Simulation summary

LaAg3S3 (space group R-3) was studied in HSE06, where its computed electronic band gap equals 2.28 eV. Within r2SCAN, DyTaN<sub>2</sub> (space group Pnma) (remark: 4f levels left out) is found to have a computed electronic band gap of 0.00 eV. Within HSE06, InSCl (space group Pmmn) is found to have a computed electronic band gap of 2.62 eV. Ti<sub>2</sub>SnO<sub>6</sub> (space group P4<sub>2</sub>/mnm) was studied in HSE06, where its computed electronic band gap equals 3.28 eV. InGeSe<sub>3</sub> (space group P-31m) was studied in DD-r²SCANH with spin-orbit coupling, where its computed electronic band gap equals 1.77 eV. In the lab, Sb2SeS2 (alloy, Pnma) shows a band gap of 1.42 eV (film, optical transmission). Within HSE06+D3, Sb<sub>2</sub>SeS<sub>2</sub> (space group Cm) (no spin) is found to have a computed electronic band gap of 0.90 eV. Within r2SCAN, half-Heusler ZrCoSb (space group F-43m) is found to have a computed electronic band gap of 1.22 eV. spinel Y<sub>2</sub>CdSe<sub>4</sub> was studied in G0W0 with spin-orbit coupling, where its computed electronic band gap equals 1.89 eV.